Simulation summary

When CsYO2 (P63/mmc) (at 6 GPa) is calculated with hybrid DFT (HSE06), the computed smallest valence-to-conduction band gap at the same k-point is 4.584 eV.
When cubic perovskite rubidium zinc fluoride (Pm-3m) (+1.5% equibiaxial strain in (111)) is calculated with DFT (PBE) (remark: without LO-TO splitting), the highest Γ-point phonon frequency is 317 cm^-1.
When Ag3Cu3AlSn (Pm) is calculated with DFT (r2SCAN), the minimum distance from Ag to its nearest neighbors is 2.729 Å and the longest center-to-vertex distance in the Ag coordination polyhedron is 3.141 Å.
When rocksalt scandium nitride (Fm-3m) (-3% equibiaxial strain in (001)) is calculated with PET-OMat-S (machine-learned potential), the softest optical mode frequency at q = 0 (negative if unstable) is 180.8 cm^-1.
We ran DFT (LDA) on WTiP2Cl2 (P-6m2) and found that its density of states within about 0.2 eV of the Fermi energy is 0.787 states/eV per atom.
We ran PET-OMat-S (machine-learned potential) on Ta2VMoP4 (Pm) and found that its heat of formation is -0.73 eV per atom.
We ran PBE+D3(BJ) on Cs2AuSbCl6 (P4/mmm) (at 1 GPa) (remark: doubtful) and found that its density of states at the Fermi level is 0.167 states/eV per atom.
When Sn2ZrSe3Te3 (P3m1) is calculated with optB88-vdW, the computed band gap E_g is 0.00 eV.
We ran DFT (PBEsol) on InAl3As3Sb (Ima2) and found that its electron effective mass m* is 0.08 m_0.
We ran DFT (PBE) on YIrC2 (Amm2) and found that its density of states within about 0.2 eV of the Fermi energy is 0.241 states/eV per atom and its mean magnitude of the group velocity on the Fermi surface is 4.037 10⁵ m/s.
When ZnHg3S3Te (Pmm2) is calculated with DFT (PBEsol), the heat of formation is -0.11 eV per atom.
When Sn2TeSe (P4/mmm) is calculated with rev-vdW-DF2, the second-order elastic constant C44 is 15.25 GPa, the ν_H is 0.248, the speed of sound (longitudinal, polycrystalline) is 3.674 km/s, the v_t (polycrystal) is 2.127 km/s and the elastic Debye temperature θ_D is 226.3 K.
We ran DFT (r2SCAN) on TaTiWMo (Pmmn) (uniaxial [100] strain of -1.5%) and found that its cell volume per atom is 16.3 Å³/atom.
We ran DFT (PBE) on MgZn2O3 (Imm2) and found that its cell volume per atom is 12.3 Å³/atom.
When hafnium titanate (HfTiO4) (P-4m2) is calculated with BLYP, the heat of formation is -3.33 eV per atom. As measured, HfTiO4 (orthorhombic alpha-PbO2 type, disordered, Pbcn) has a formation enthalpy of -2034 kJ/mol, or -3.513 eV/atom (powder, 298 K, oxide-melt solution calorimetry with tabulated oxide enthalpies).
When a two-dimensional crystal of LuLaTe6 (in-plane ε_xx = ε_yy = +1.5%) is calculated with vdW-DF-C09 (remark: doubtful), the density of states within about 0.2 eV of the Fermi energy is 0.310 states/eV per atom.
When Y3AlN4 (Cmmm) (Imma-type ordering) is calculated with PW91 (remark: doubtful: it includes the strain energy of another functional's geometry), the energy per atom referenced to the Cmmm atomic arrangement is 0.008 meV atom⁻¹.
When GaAlP2 (R3m) (-2.4% equibiaxial strain in (0001)) is calculated with DFT (PBEsol), the softest optical mode frequency at q = 0 (negative if unstable) is 66.12 cm^-1, the ⟨ε_∞⟩ is 9.338, the long-wavelength refractive index n_∞ averaged over polarisation directions is 3.056 and the linear birefringence (e-ray index minus o-ray index) is 0.037.
When SnGeSe2 (P4mm) is calculated with r2SCAN+rVV10, the heat of formation is -0.14 eV per atom.
We ran DFT (LDA) on BiRuFe2O6 (R3) and found that its computed band gap E_g is 0.00 eV.
When GeSSe (Pc) is calculated with PBE+D3(BJ) (remark: doubtful: it includes the strain energy of another functional's geometry), the heat of formation is -0.32 eV per atom.
We ran HSE06@PBE on MgCd5Se6 (P3m1) and found that its computed smallest valence-to-conduction band gap at the same k-point is 1.654 eV.
When W2MoO9 (Cmmm) (+3% (010) biaxial strain, out-of-plane dimension fixed) is calculated with PET-OMat-S (machine-learned potential), the strain energy E_s is 37.57 meV atom⁻¹ and the mean in-plane stress (negative in compression) is 12.05 GPa.
We ran PET-OMat-S (machine-learned potential) on ScRh6C2S2 (Pm) (+1% equibiaxial strain in (100)) and found that its cell volume per atom is 13.9 Å³/atom.
We ran DFT (PBEsol) on V2SeS (Pmmn) (-1.6% equibiaxial strain in (010)) and found that its cell volume per atom is 13.8 Å³/atom.
When epsilon-Cu3Sn (Pmmn) is calculated with r2SCAN+rVV10, the density of states within about 0.2 eV of the Fermi energy is 0.255 states/eV per atom.
When Ga2PAs (P3m1) (-2% biaxial strain in the (10-10) plane) is calculated with GFN1-xTB (tight binding) (remark: without LO-TO splitting), the highest Γ-point phonon frequency is 322 cm^-1.
When In2GaP3 (Imm2) (uniaxial [010] strain of +1.6%) is calculated with DFT (PBEsol), the hole eff. mass (directional harmonic avg.) is 0.144 m_0, the strain energy E_s is 1.832 meV atom⁻¹ and the uniaxial stress (+ tensile, − compressive) is 1.584 GPa.
We ran PET-OMat-S (machine-learned potential) on PdNiGeSi (Pmc21) (+2.4% uniaxial strain along [100]) and found that its strain energy E_s is 1.101 meV atom⁻¹ and its uniaxial stress (+ tensile, − compressive) is 1.118 GPa.
When SrCaSn2O6 (Imm2) is calculated with r2SCAN+D3(BJ), the computed band gap E_g is 2.71 eV.
When MgZn3Se2Te2 (P3m1) (fixed MgCd3Se2Te2 cell) is calculated with DFT (PBEsol), the avg. NN distance r_NN is 2.642 Å and the average Zn-site bond length (4 nearest neighbors) is 2.677 Å.
When cubic antiperovskite Sr3NSb is calculated with PBE0, the computed smallest valence-to-conduction band gap at the same k-point is 1.699 eV. In the lab, it shows a band gap of 1.15 eV (powder, diffuse reflectance).